Compound	Space group	Method	Remark	Computed band gap [eV]	measured
tetragonal Li2MgHfS4	I-4m2, No. 119	HSE	-	1.74	-
rhombohedral Ag3SbTe3	R-3, No. 148	HSE	-	0.92	-
triclinic Hg2Mo2O7	P-1, No. 2	HSE	-	3.03	-
tetragonal AgZn2GaSe4	I-42m, No. 121	QSGW	-	2.51	-
monoclinic CaGa2O4	P21/c, No. 14	r²SCANh	-	4.70	-
monoclinic CuMgInTe3	Cc, No. 9	HSE	-	1.43	-
monoclinic Ca2VO3	C2/m, No. 12	r²SCAN+U	-	2.67	-
2H-CuAlO2	P63/mmc	r²SCAN+U+rVV10	-	2.58	-
monoclinic ordered CdSnAs1.5P0.5	C2, No. 5	r²SCANh	-	0.59	-
orthorhombic Si2(CN2)N2	Aea2, No. 41	HSE	-	5.79	-
tetragonal K2HgSnSe4	I-42m, No. 121	HSEsol	-	2.43	K2HgSnSe4 (tetragonal): band gap = 2.01 eV
In4AsP3	Amm2	HSE	-	1.10	-
BaSn2O5	Pbam	HSE	-	3.18	-
rhombohedral Bi3SbTe6	R-3m, No. 166	HSE	-	0.71	-
rhombohedral Tb2CTe	R-3m, No. 166	r²SCAN	4f levels left out	0.00	-
tetragonal CaWO4	I41/a, No. 88	HSE	-	5.83	-
MgZnS2	P-4m2	HSEsol	-	3.72	-
Sc3InS6	R3	G0W0 with spin-orbit coupling	-	2.74	-
hexagonal LiYGe	P-62m, No. 189	r²SCAN	-	0.00	-
orthorhombic Li2LaAu	Pmmn, No. 59	r²SCAN	-	0.00	-
Fe5CoGa2	P-4m2	r²SCAN	-	0.00	-
rutile GeO2	P42/mnm	G0W0 with spin-orbit coupling	-	4.40	band gap = 4.68 eV (rutile, 10 K, optical absorption)
triclinic La7Ta3W4O30	P-1, No. 2	HSE	-	5.01	-
trigonal Rb4Hf5O12	P-3m1, No. 164	HSE	-	5.22	-